Computed values

La2ReO5 (space group I4/m) by PBE => crystallographic density D_x 7.39 g/cm^3, signed distance to the hull of all other phases (positive above) -48 meV/atom, crystal binding energy relative to isolated atoms 6.81 eV per atom
Bi2InGaO6 (space group Pm) by HSE06 => theoretical energy band gap 3.38 eV
Mn3Br7 (space group P-1) by r2SCAN+U+rVV10 => formation energy from the elements -1.06 eV per atom
Ba3Hf2SnO9 (space group P-3m1) by G0W0 with the Bethe-Salpeter equation (from r2SCAN) => G0W0-BSE energy of the first direct exciton 6.05 eV, theoretical exciton binding energy E_b accounted for in the optical band gap 0.71 eV
TlMo3Se3 (space group P63/m) by r2SCAN+rVV10 => formation energy from the elements -0.57 eV per atom
Mg2Ru5Sn3 (space group C2/m) by r2SCAN => net magnetic moment μ 0.00 Bohr magnetons per atom
LiBeP (space group P4/nmm) by r2SCAN+rVV10 => formation energy from the elements -0.66 eV per atom
P3-type NaVS2 by r2SCAN => crystallographic density D_x 3.15 g/cm^3, signed distance to the hull of all other phases (positive above) 20 meV/atom, crystal binding energy relative to isolated atoms 4.22 eV per atom
MgAl2S4 (space group Pc) by evGW0 => theoretical energy band gap 5.74 eV [lab value: MgAl2S4 (Pnma): band gap = 4.33 eV (single crystal, 13 K, optical absorption)]
FeTaO4 (space group I41md), transition: Néel by r2SCAN+U fit to orders, Monte Carlo => Néel temperature from energy mapping 171 K [lab value: FeTaO4 (P42/mnm): Néel temperature = 180 K]
Ba2CrOsO6 (space group P63mc) by r2SCAN+U => formation energy from the elements -2.45 eV per atom
SrNi5P3 (space group Cmcm) by r2SCAN => volume 13.4 Å³ per atom